DFT results

BaSrHfO4 (Pnma) | HSEsol | computed least direct gap: 5.32 eV | computed band gap with spin-orbit coupling: 5.23 eV | density: 7.13 g/cm³ | energy above competing phases: 41 meV/atom
K₂LiRhCl₆ (P-3m1) | r²SCAN+rVV10 | energy of formation: -1.74 eV per atom
CaSiS3 (P212121) | DFT-HSE06 | computed least direct gap: 3.86 eV
AgCd2GaTe4 (I-42m) | DFT-HSE06 | energy above competing phases: 5 meV/atom
TiFe₆Co₃ (Cmmm) | DFT-PBE | computed band gap: 0.00 eV
Ca₄In₂Te₅ (R-3m) | DFT-r2SCAN | energy of formation: -1.46 eV per atom
KBiO₂ (I4/mcm) | r²SCAN+rVV10 | net moment: 0.00 μB per atom
SbBO₄ (I4₁/amd) | DFT-r2SCAN | energy of formation: -1.79 eV per atom
CsNaCoO₃ (Cmcm) | r²SCAN+U | energy of formation: -1.36 eV per atom
EuInBS4 (Ama2) | r²SCAN+rVV10 | net moment: 0.00 μB per atom
LiVO₂F₂ (I4₁md) | r²SCAN+rVV10 | volume: 10.4 Å³ per atom
Sr₃Sm₄O₉ (C2/m) | DFT-r2SCAN | volume: 17.3 Å³ per atom
inverse perovskite La₃InN | DFT-PBE | volume: 27.2 Å³ per atom [lab value: volume = 26.96 Å³/atom (diffraction)]
K₃ScCl₆ (P2₁/c) | r²SCAN+rVV10 | density: 2.19 g/cm³ | energy above competing phases: 14 meV/atom | cohesive energy: 3.91 eV/atom
CsSrBr3 (P4/mbm) | r²SCAN+rVV10 | energy of formation: -2.28 eV per atom
BaNi₂Ge₂ (Cmcm) | r²SCAN+rVV10 | energy of formation: -0.53 eV per atom
Na₂HfSe₃ (C2/m) | DFT-PBE | net moment: 0.00 μB per atom
chlorargyrite (AgCl) | DD-r²SCANH with spin-orbit coupling | computed band gap: 3.18 eV [lab value: band gap = 3.0 eV]
Zr₃Ir₃BiSb₂ (P3m1) | r²SCAN+D4 | density: 11.26 g/cm³ | energy above competing phases: 1 meV/atom
LiFeTiO₄ (Imma), element: Li | r²SCAN+U | computed band gap with all the Li removed: 0.97 eV
Zr₃Co₃Ga₃H₂ (P-62m) | DFT-r2SCAN | net moment: 0.08 μB per atom
TcCo₃P₂ (P2₁/m) | r²SCAN+rVV10 | largest atomic moment: 1.43 μB | size of the spin polarisation at Fermi level: 0.0 %
double perovskite LiBa₂OsO₆ | DFT-r2SCAN | density: 7.10 g/cm³ | energy above competing phases: -81 meV/atom | cohesive energy: 5.34 eV/atom | states at Fermi level: 0.37 per eV per atom
LaFeN₂ (I-42d) | DFT-r2SCAN | computed band gap: 0.82 eV